Simulation summary

HSE predicts that PtW in P4/nmm, no. 129 has a Debye temperature derived from elastic moduli of 297.6 K.
HSE gives Ru<sub>2</sub>LaB<sub>2</sub> in Fddd, no. 70 a Debye temperature derived from elastic moduli of 382.1 K. Experiment gives Ru2LaB2 (Ru2LaB2-type orthorhombic, F222) a Debye temperature of 343 K (ceramic, calorimetric, heat capacity).
PET-OMAD-S (machine-learned potential) predicts that Ga<sub>2</sub>InP<sub>2</sub>As in Imm2, no. 44 has a Debye temperature derived from elastic moduli of 319.6 K.
GGA-PBEsol predicts that ordered AuGa<sub>0.5</sub>Al<sub>0.5</sub>O<sub>2</sub> in Pmma, no. 51 has a Debye temperature derived from elastic moduli of 381.5 K.
GGA-PBEsol predicts that CuCsS in Cmcm, no. 63 has a Debye temperature derived from elastic moduli of 140.3 K.
GGA-PBEsol predicts that Sn<sub>5</sub>Zn in Cmmm, no. 65 has a Debye temperature derived from elastic moduli of 139.1 K.
GGA-PBEsol predicts that ZrVW2 in P4/mmm has a Debye temperature derived from elastic moduli of 221.7 K.
PET-MAD-S 1.6 (machine-learned potential) predicts that LiK<sub>2</sub>F<sub>3</sub> in C2/c, no. 15 has a Debye temperature derived from elastic moduli of 363.9 K.
HSE predicts that Pd<sub>3</sub>Ta in Pmmn, no. 59 has a Debye temperature derived from elastic moduli of 320.5 K.
GGA-PBEsol predicts that ScYO<sub>2</sub>H<sub>2</sub> in P-4m2, no. 115 has a Debye temperature derived from elastic moduli of 648.7 K.
r²SCAN gives CuCNSe in R3m, no. 160 a Debye temperature derived from elastic moduli of 245.0 K.
rVV10 gives TlSnBr3 in R-3 a Debye temperature derived from elastic moduli of 49.89 K.
LDA predicts that Ti2Pt2GePb in R3m has a Debye temperature derived from elastic moduli of 280.2 K.
r²SCAN predicts that Ge<sub>3</sub>C<sub>5</sub> in P1, no. 1 has a Debye temperature derived from elastic moduli of 610.5 K.
GGA-PBEsol gives GaCuLaCa in F-43m, no. 216 a Debye temperature derived from elastic moduli of 253.1 K.
GGA-PBEsol gives TlPO4 in Cmcm a Debye temperature derived from elastic moduli of 328.7 K.
GGA-PBEsol gives AuRbF<sub>6</sub> in R-3, no. 148 a Debye temperature derived from elastic moduli of 149.4 K.
PET-OMat-S (machine-learned potential) predicts that ordered Hf<sub>0.5</sub>Zr<sub>0.5</sub>N in P4/mmm, no. 123 has a Debye temperature derived from elastic moduli of 516.9 K.
GGA-PBEsol predicts that CuAuPt<sub>2</sub> in P4mm, no. 99 has a Debye temperature derived from elastic moduli of 256.9 K.
PET-OMAD-S (machine-learned potential) predicts that ordered Si<sub>0.5</sub>Ge<sub>0.5</sub> in Pnnm, no. 58 has a Debye temperature derived from elastic moduli of 412.2 K.
PET-OMat-S (machine-learned potential) predicts that ordered Hf<sub>1.5</sub>Zr<sub>0.5</sub>S in P-3m1, no. 164 has a Debye temperature derived from elastic moduli of 318.5 K.
GGA-PBEsol predicts that LiCsTe in Pnma, no. 62 has a Debye temperature derived from elastic moduli of 132.6 K.
r²SCAN gives BaCuTe2 in I-4m2 a Debye temperature derived from elastic moduli of 191.8 K.
SOGGA11 predicts that RuCaSi<sub>2</sub> in P4/mmm, no. 123 has a Debye temperature derived from elastic moduli of 367.9 K.
GGA-PBEsol gives Lu3Se2SF3 in R32 a Debye temperature derived from elastic moduli of 311.6 K.
GGA-PBEsol gives V4Ni in C2/m a Debye temperature derived from elastic moduli of 456.0 K.
rVV10 gives ordered K<sub>2</sub>S<sub>0.5</sub>Se<sub>0.5</sub> in C2/m, no. 12 a Debye temperature derived from elastic moduli of 169.0 K.
GGA-PBEsol gives HfZnMgO<sub>4</sub> in Imma, no. 74 a Debye temperature derived from elastic moduli of 479.0 K.
GGA-PBEsol predicts that ordered Mg<sub>0.25</sub>Cd<sub>0.5</sub>Hg<sub>0.25</sub>S in I-42m, no. 121 has a Debye temperature derived from elastic moduli of 216.1 K.
BEEF-vdW gives NiPb<sub>2</sub>F<sub>6</sub> in P-3, no. 147 a Debye temperature derived from elastic moduli of 231.0 K.
GGA-PBEsol gives VWSiGe in Pmm2, no. 25 a Debye temperature derived from elastic moduli of 343.0 K.
PET-OMAD-S (machine-learned potential) gives B<sub>5</sub>N<sub>3</sub>PAs in Imm2, no. 44 a Debye temperature derived from elastic moduli of 1066 K.